DFT results

formula & space group & case & method & remark & result & measured \\
\hline
Janus SnSSe & P3m1 & atomically thin sheet, 5 monolayers & r2SCAN+rVV10 & - & cleaving energy 0.29 J/m^2 & - \\
LaYNb₂O₈ (lanthanum yttrium niobium oxide) & C2 & neutral Nb vacancy defect (site 2 of 2), 24-atom host supercell & PBE & - & total spin magnetic moment of the cell 1 Bohr magnetons; largest local magnetic moment (spin contribution) 0.340 Bohr magnetons & - \\
CuPt-ordered Ga₀.₅Al₀.₅As & R3m & (112̄0) facet, 6.1 Å thick film & HSEsol & - & IP 5.66 eV & - \\
ordered In₀.₄Ga₀.₆P₀.₄As₀.₆ & Cm & neutral As antisite on the Ga site (next to 2 As and 2 P), 30-atom host supercell, chemical potentials taken from the elemental phases & PBEsol & doubtful & E_form 1.94 eV & - \\
cubic strontium disilicide & - & - & BLYP+D3(BJ) & doubtful: it includes the strain energy of another functional's geometry & formation enthalpy -0.50 eV atom⁻¹ & SrSi2 (I41/amd): formation enthalpy = -120.9 kJ/mol (298 K, Knudsen effusion mass spectrometry and weight loss) \\
ThTiB₄ (thorium titanium boride) & Cmmm & neutral B vacancy defect (site 1 of 3), 24-atom host supercell, chemical potentials taken from the elemental phases & PBEsol & - & E_form 3.11 eV & - \\
SnBiSbTe4 & R3m & - & revTPSS & doubtful: it includes the strain energy of another functional's geometry & formation enthalpy -0.23 eV atom⁻¹ & - \\
WMo₂Si₆ (tungsten molybdenum silicide) & C222 & - & PET-OMAD-S (machine-learned potential) & - & polycrystalline shear modulus in the Voigt-Reuss-Hill approximation 134.3 GPa; Hill-averaged Young's modulus 331.0 GPa; Poisson's ratio (Hill) 0.233; v_L (polycrystal) 7.129 km/s; polycrystalline shear wave velocity 4.209 km/s; Debye temperature from elastic constants 586.8 K & - \\